First-principles data

Within HSE06, tetragonal InNiMg5 (space group P4/mmm) is found to have a density of states within about 0.2 eV of the Fermi level of 0.304 states/eV per atom.
Within AM05, orthorhombic TlNaO (space group Pmmn) (remark: doubtful) is found to have a mean electron mass of 0.65 m_e.
Within TM, elpasolite GaKCs2F6 is found to have a volume of 18 Å³/atom.
monoclinic PdFe3Te8 (space group C2/m) was studied in MACE-MPA-0 (machine-learned potential), where its shear modulus (Hill average) equals 13.54 GPa, its Young's modulus (Hill average) equals 35.94 GPa, its Poisson's ratio (Hill average) equals 0.327, its longitudinal speed of sound in a polycrystal equals 2.705 km/s, its transverse speed of sound in a polycrystal equals 1.371 km/s and its elastic Debye temperature equals 156.7 K.
Within GFN1-xTB (tight binding), orthorhombic TaSi5Ge6 (space group C222) is found to have a density of states within about 0.4 eV of the Fermi level of 0.573 states/eV per atom.
WCl6 (space group R-3) (at 3 GPa) was studied in PET-OMat-S+D3(BJ) (machine-learned potential), where its volume equals 22 Å³/atom. Measurements on WCl6 (R-3) at ambient pressure find a volume of 25.50 Å³/atom (diffraction).
rhombohedral Al3In4P6As (space group R3m) was studied in PBEsol (remark: doubtful), where its mean electron mass equals 0.38 m_e.
Within HSE06, cubic In4CdZn3La4Mg4 (space group P-43m) is found to have a Poisson's ratio (Hill average) of 0.340, a longitudinal speed of sound in a polycrystal of 3.526 km/s, a transverse speed of sound in a polycrystal of 1.735 km/s and an elastic Debye temperature of 197.9 K.
Within LDA, orthorhombic ScSe3 (space group Cmcm) (-1.2% uniaxial strain parallel to [010]) is found to have a density of states within about 0.2 eV of the Fermi level of 0.206 states/eV per atom.
orthorhombic C26H18N4Ni (space group Cmc21) (at a pressure of 3 GPa) was studied in DD-RSH-CAM, where its calculated smallest direct gap equals 2.614 eV.
orthorhombic PbSiGe2 (space group Pmm2) was studied in PBEsol, where its volume equals 26 Å³/atom.
Rb2FeSe2O6 (space group R-3m) was studied in r²SCAN, where its volume equals 16 Å³/atom.
Within MS1, rhombohedral Sn2TiS6 (space group R-3) (remark: doubtful: it includes the strain energy of another functional's geometry) is found to have an energy of formation of -0.7 eV/atom.
Within HSEsol, AgCuSO4 (space group I-4) is found to have an onset of strong absorption (10 per μm) of 5.209 eV, a reflectance at 589 nm of 8.093 %, a refractive index at 589 nm of 1.795, an extinction coefficient at 589 nm of 0.000, a refractive index at 193 nm of 1.976 and an extinction coefficient at 193 nm of 0.134.
monoclinic GaAl2Cr6B6 (space group C2/m) (+3% biaxial strain parallel to (100)) was studied in PBEsol, where its volume equals 10 Å³/atom.
Rb2Ga2PbSn (space group P4mm) was studied in LDA (remark: doubtful), where its density of states within about 0.2 eV of the Fermi level equals 0.434 states/eV per atom.